Computed values

Formula	Space group	System	Functional	Result	experiment
Ag4Si	Cc	-	DFT-PBEsol	cell length a 7.667 Å; unit-cell parameter b 7.666 Å; cell parameter along the c axis 5.694 Å	-
orthorhombic TaNbRu<sub>4</sub>Co<sub>2</sub>	Pmm2	-	DFT-r2SCAN	cell length a 3.791 Å; unit-cell parameter b 3.813 Å; cell parameter along the c axis 7.543 Å	-
tetragonal Ta<sub>3</sub>Si<sub>2</sub>	P4/mbm	tin-on-silicon substitution, sublattice concentration 1/12	DFT-r2SCAN	cell length a 6.733 Å; cell parameter along the c axis 3.519 Å; mean dopant–neighbour distance over the 9 closest atoms 2.746 Å; relative change in mean atomic volume 2.132 %	-
rhombohedral ordered InAs<sub>0.4</sub>Sb<sub>0.6</sub>	R-3m	-	DFT-PBEsol	cell length a 4.094 Å; cell parameter along the c axis 52.65 Å; D<sub>calc</sub> 7.099 g cm⁻³; mean distance to the closest neighbouring atom 2.899 Å; minimum interatomic distance 2.828 Å	-
wurtzite-derived Zn<sub>2</sub>PN<sub>3</sub>	-	germanium-on-phosphorus substitution, sublattice concentration 1/6	DFT-r2SCAN	cell length a 9.376 Å; unit-cell parameter b 5.473 Å; cell parameter along the c axis 4.973 Å; mean dopant–neighbour distance over the 4 closest atoms 1.837 Å; relative change in mean atomic volume 1.844 %	-
rhombohedral Y<sub>8</sub>CuAs<sub>3</sub>Te<sub>4</sub>	R-3m	-	DFT-r2SCAN	cell length a 8.405 Å; cell parameter along the c axis 21.12 Å	-
orthorhombic SrSnO<sub>3</sub> (strontium stannate)	Imma	barium-on-strontium substitution, sublattice concentration 1/6	DFT-r2SCAN	cell length a 5.752 Å; unit-cell parameter b 8.099 Å; cell parameter along the c axis 5.786 Å; mean dopant–neighbour distance over the 5 closest atoms 2.751 Å; relative change in mean atomic volume 1.085 %	-
KZnP	-	(11-20) film, thickness t ≈ 10 Å (ordered-cell indices)	DFT-PBEsol	cell length a 5.070 Å; unit-cell parameter b 6.983 Å; mean distance to the closest neighbouring atom 2.558 Å; thickness excluding van der Waals radii 8.833 Å	-
orthorhombic Ba<sub>2</sub>PdSn<sub>3</sub>	Fmmm	-	DFT-r2SCAN	cell length a 9.530 Å; unit-cell parameter b 10.12 Å; cell parameter along the c axis 16.52 Å	-
Si7C5Ge2	Imm2	Sb substituting for Ge, 1 in 4	DFT-r2SCAN	cell length a 3.117 Å; unit-cell parameter b 25.47 Å; cell parameter along the c axis 4.705 Å; mean dopant–neighbour distance over the 4 closest atoms 2.654 Å; relative change in mean atomic volume 5.508 %	-
Mg2MnCl6	-	S substituting for Cl (next to 1 Mg and 2 Mn) in a sheet, 1 in 18	DFT-r2SCAN	cell length a 3.628 Å; unit-cell parameter b 18.96 Å; thickness excluding van der Waals radii 2.819 Å; mean dopant–neighbour distance over the 3 closest atoms 2.400 Å; per-atom area change ΔA/A<sub>0</sub> -0.950 %	-
L12 TiIr<sub>3</sub>	-	vanadium-on-iridium substitution, sublattice concentration 1/24	DFT-r2SCAN	cell length a 3.852 Å; mean dopant–neighbour distance over the 12 closest atoms 2.725 Å; relative change in mean atomic volume 0.100 %	-
orthorhombic V<sub>3</sub>C<sub>2</sub>	Cmcm	-	DFT-r2SCAN	cell length a 2.920 Å; unit-cell parameter b 9.379 Å; cell parameter along the c axis 7.082 Å; D<sub>calc</sub> 6.056 g cm⁻³; mean distance to the closest neighbouring atom 1.997 Å; minimum interatomic distance 1.959 Å	-
cubic HoAuPb	F-43m	-	DFT-PBEsol	cell length a 6.785 Å; D<sub>calc</sub> 12.10 g cm⁻³; mean distance to the closest neighbouring atom 2.938 Å; minimum interatomic distance 2.938 Å	a = 6.718 Å (diffraction)
monoclinic In<sub>4</sub>GaAlSb<sub>6</sub>	C2	-	DFT-r2SCAN	cell length a 8.121 Å; unit-cell parameter b 24.38 Å; cell parameter along the c axis 3.190 Å	-
tetragonal SrAl<sub>2</sub>S<sub>4</sub> (strontium thioaluminate)	I422	-	DFT-HSE06	cell length a 7.499 Å; cell parameter along the c axis 5.886 Å; D<sub>calc</sub> 2.708 g cm⁻³; mean distance to the closest neighbouring atom 2.387 Å; average distance from Al to its 4 nearest neighbors 2.255 Å	-
Ruddlesden-Popper barium orthostannate	I4/mmm	bromine-on-oxygen substitution (next to 1 Sn), sublattice concentration 1/20	DFT-r2SCAN	cell length a 4.197 Å; cell parameter along the c axis 13.80 Å; average distance from the dopant site to its nearest neighbor 2.806 Å; relative change in mean atomic volume 5.620 %	-
Pd3In	Pmmn	Mg substituting for In, 1 in 8	DFT-r2SCAN	cell length a 4.601 Å; unit-cell parameter b 5.802 Å; cell parameter along the c axis 4.767 Å; mean dopant–neighbour distance over the 12 closest atoms 2.812 Å; relative change in mean atomic volume -0.518 %	-
rhombohedral Ti<sub>2</sub>NbMo<sub>3</sub>N<sub>6</sub>	R3	boron-on-nitrogen substitution (site 1 of 2), sublattice concentration 1/24	DFT-r2SCAN	cell length a 4.976 Å; cell parameter along the c axis 16.89 Å; mean dopant–neighbour distance over the 6 closest atoms 2.196 Å; relative change in mean atomic volume 0.710 %	-
tetragonal AgCuZnSiTe<sub>4</sub>	I-4	boron-on-silicon substitution, sublattice concentration 1/4	DFT-r2SCAN	cell length a 5.996 Å; cell parameter along the c axis 12.24 Å; mean dopant–neighbour distance over the 4 closest atoms 2.325 Å; relative change in mean atomic volume -2.482 %	-
rhombohedral Ba<sub>3</sub>SeO<sub>6</sub>	R-3	-	DFT-r2SCAN	cell length a 6.129 Å; cell parameter along the c axis 14.61 Å	-
tetragonal MgPd<sub>2</sub>Cu	P4/mmm	-	DFT-r2SCAN	cell length a 4.192 Å; cell parameter along the c axis 3.238 Å	-
antifluorite magnesium germanide	-	-	DFT-r2SCAN	cell length a 6.367 Å; D<sub>calc</sub> 3.120 g cm⁻³; mean distance to the closest neighbouring atom 2.757 Å; average distance from Mg to its 4 nearest neighbors 2.757 Å	a = 6.381 Å (CaF2 type, powder X-ray diffraction), density = 3.09 g/cm³ (298 K)
hexagonal ordered ScTe<sub>0.5</sub>Se<sub>0.5</sub>	P6<sub>3</sub>/mmc	iodine-on-tellurium substitution, sublattice concentration 1/8	DFT-r2SCAN	cell length a 3.968 Å; cell parameter along the c axis 13.31 Å; mean dopant–neighbour distance over the 6 closest atoms 3.092 Å; relative change in mean atomic volume 0.466 %	-